[DFT-PBE] FeCo3 [Pm-3m, #221]: elastic stiffness c12 = 172.8 GPa, elastic stiffness c44 = 131.5 GPa, maximum atom-resolved spin moment = 2.624 μ_B, Poisson's ratio (Voigt–Reuss–Hill average) = 0.313, vL (polycrystal) = 6.103 km/s, transverse acoustic velocity vT in polycrystalline form = 3.185 km/s
[DFT-PBE] MnB2 [P6/mmm] (remark: not the ground state): elastic stiffness c12 = 167.2 GPa, elastic stiffness c13 = 119.0 GPa, elastic stiffness c33 = 396.4 GPa, elastic stiffness c44 = 132.9 GPa, maximum atom-resolved spin moment = 1.820 μ_B, Poisson's ratio (Voigt–Reuss–Hill average) = 0.230 [expt.: ordered moment = 2.6 μB (for Mn, by neutron diffraction)]